Simulation summary

- Ca3Cu2Zn2P4 [P-3m1]: DFT (r2SCAN) one-dimensional rms displacement of Ca atoms at 298 K 0.088 Å, one-dimensional rms displacement of Cu atoms at 298 K 0.088 Å, one-dimensional rms displacement of Zn atoms at 298 K 0.095 Å, one-dimensional rms displacement of P atoms at 298 K 0.080 Å
- mullite-type Mn2YO5, T = 300 K: r²SCAN+U wavenumber below which modes carry 50% of the heat in a polycrystal with 100 nm grains 102 cm⁻¹, wavenumber below which modes carry 90% of the heat in a polycrystal with 100 nm grains 255 cm⁻¹
- Y2MnF8 [C2/m], at 300 K: r²SCAN+U cubic anharmonicity of the forces at classical thermal amplitudes as a percentage of the harmonic term 16, percentage contribution of four-phonon processes to the scattering of heat-carrying phonons 12, percentage contribution of tunneling to thermal conductivity 23
- ZnMgO2 [R-3m], T = 600 K: DFT (r2SCAN) lattice heat conductivity 5.4 W/m-K, κ_lat without phonon-isotope scattering 5.5 W/m-K, phonon thermal conductivity κ_ph in grains of size 100 nm 4.6 W/m-K, lattice heat diffusivity 1.3 mm²/s, isochoric volumetric heat capacity 4.10 MJ/(m³ K), heat-capacity-weighted anharmonic phonon linewidth as a percentage of frequency 6.5
- Cu4KSe3 [P4/mmm]: DFT (r2SCAN) ρ_a(300 K) 60 μΩ cm, resistivity parallel to c at 300 K 270 μΩ cm; vs observed: resistivity = 180 μΩ cm (single crystal, 300 K, dc four-probe)
- Zr2FeNaF11 [C2/m]: r²SCAN+U hull distance 3 meV atom⁻¹, theoretical density 3.60 g/cm³
- MgHgSe2 [P3m1], electrons: r²SCAN + SOC (remark: The undoped crystal's own electrons and holes change the coefficient by 10 μV/K or more up to 10¹⁸ per cm³ at 900 K, and the second set's often at heavier doping and lower temperature too. Those values hang on the gap, and on giving electrons and holes the same relaxation time. r2SCAN usually makes a gap too narrow. HSE06 gives these bands a gap of 1.03 eV) maximum power factor divided by relaxation time at 300 K 1.2 ×10¹⁰ W/(m K² s), maximum power factor divided by relaxation time at 600 K 3.2 ×10¹⁰ W/(m K² s), maximum power factor divided by relaxation time at 900 K 5.9 ×10¹⁰ W/(m K² s)
- α-tellurium(IV) oxide [P4_12_12], conduction-band electrons: r²SCAN + SOC Seebeck coefficient S at T = 900 K and doping concentration 1e+18 cm⁻³ -776 μV/K, Seebeck coefficient S at T = 900 K and doping concentration 1e+19 cm⁻³ -578 μV/K, Seebeck coefficient S at T = 900 K and doping concentration 1e+20 cm⁻³ -379 μV/K, Seebeck coefficient S at T = 900 K and doping concentration 1e+21 cm⁻³ -184 μV/K
- layered RhLiO2: r²SCAN + SOC undoped Seebeck coefficient α at 900 K (scattering rate ∝ DOS) -984 μV/K
- Al5P3Se3 [Pmm2], p-type conduction: HSE06 + SOC Seebeck coefficient S at T = 900 K and doping concentration 1e+18 cm⁻³ 657 μV/K, Seebeck coefficient S at T = 900 K and doping concentration 1e+19 cm⁻³ 458 μV/K, Seebeck coefficient S at T = 900 K and doping concentration 1e+20 cm⁻³ 261 μV/K, Seebeck coefficient S at T = 900 K and doping concentration 1e+21 cm⁻³ 72 μV/K
- ordered inverse spinel dizinc stannate [P4_122]: DFT (r2SCAN) k²_max (thickness-shear mode) 0.0 %, maximum effective transverse piezoelectric stress constant of a clamped thin film 0.06 C/m2, maximum piezoelectric energy-harvesting figure of merit (FOM) 0 GPa
- SnZnMgO4 [Imma]: DFT (r2SCAN) average second-order on-site IFC of Mg atoms 184 N/m, average second-order on-site IFC of Zn atoms 148 N/m, average second-order on-site IFC of Sn atoms 455 N/m, average second-order on-site IFC of O atoms 215 N/m